When PtSeO$_{4}$ in Cmcm, No. 63 is calculated with HSE06, the maximum distance from O to its first-shell neighbors is 2.057 Å. When AuLiRb$_{2}$H$_{6}$ in I4/mmm, No. 139 is calculated with LDA (remark: doubtful: it includes the strain energy of another functional's geometry), the E$_{form}$ is -0.28 eV per atom. When MgLaNi2Bi2 in P-3m1 is calculated with PET-OMat-S (machine-learned potential), the mean atomic volume is 21.8 A^3/atom. We ran HSE12s+SOC on ordered Hf$_{0.5}$Zr$_{0.5}$Rh$_{2}$ in F$\bar{4}$3m, No. 216 and found that its computed band gap is 0.00 eV. We ran HSEsol on Pt$_{2}$SnTiS$_{8}$ in C2/m, No. 12 (+1.6% [001] uniaxial strain) and found that its computed band gap is 1.17 eV. When MgCd2Zn3Te6 in Cm (-2.25% biaxial strain in the (010) plane) is calculated with HSE06, the computed lowest direct bandgap is 1.847 eV. When SiF$_{4}$ in I$\bar{4}$3m, No. 217 is calculated with HSE06+D3, the computed lowest direct bandgap is 10.86 eV, the modulus of rigidity (Hill average) is 3.75 GPa, the isotropic Young's modulus in the Voigt–Reuss–Hill (VRH) scheme is 9.79 GPa, the elastic tensor component C$_{11}$ is 9.99 GPa, the elastic tensor component C$_{12}$ is 7.57 GPa and the elastic tensor component C$_{44}$ is 7.62 GPa. We ran HSE06 on Al$_{2}$Mo$_{2}$Ti in P4/mbm, No. 127 and found that its D(E) averaged from about 0.2 eV below to about 0.2 eV above E$_{F}$ is 0.148 states/eV per atom. When Cs2AlGaC4O12 in P-1 is calculated with r2SCAN (remark: doubtful), the harmonic average of the effective mass of holes over crystal directions is 4.845 m_e. We ran LDA on PoCl$_{2}$ in Fm$\bar{3}$m, No. 225 and found that its mean atomic volume is 27.6 A^3/atom. When PoCl2 (Pmmm) is measured, the volume is 23.77 Å³/atom (diffraction). We ran MACE-MPA-0 (machine-learned potential) on La2Mo4O15 in P21/c (+1% biaxial strain in the (001) plane) and found that its mean atomic volume is 15.6 A^3/atom. When Cu$_{3}$Pd$_{2}$Co$_{2}$ in Imm2, No. 44 (uniaxial [100] strain of +2%, laterally clamped) is calculated with r2SCAN, the D(E) averaged from about 0.2 eV below to about 0.2 eV above E$_{F}$ is 0.647 states/eV per atom, the spin polarisation near the Fermi level is -54.65 %, the max. atomic spin moment m$_{s}$ is 2.175 μB, the strain energy is 3.770 meV/atom and the σ$_{uniaxial}$ (tensile > 0) is 4.176 GPa. When V5Mn6Si in Cmmm is calculated with MACE-MPA-0 (machine-learned potential), the E$_{form}$ is -0.39 eV per atom. We ran PBEsol on post-aragonite BaCO$_{3}$ and found that its mean atomic volume is 12.9 A^3/atom. As measured, BaCO3 (Pnma) has a volume of 15.23 Å³/atom (diffraction). We ran PET-MAD-S 1.6+D3(BJ) (machine-learned potential) on Ga$_{3}$Tl$_{3}$Se$_{4}$Te$_{2}$ in Cm, No. 8 and found that its E$_{form}$ is -0.40 eV per atom. When SnCaC$_{2}$O$_{6}$ in R$\bar{3}$, No. 148 is calculated with SCAN, the photon energy at which the absorption coefficient reaches 10 μm⁻¹ is 4.043 eV, the R(589 nm) is 10.49 %, the index of refraction at 589 nm is 1.958, the extinction coefficient κ (λ = 589 nm) is 0.000, the index of refraction at 193 nm is 2.141 and the extinction coefficient κ (λ = 193 nm) is 0.689.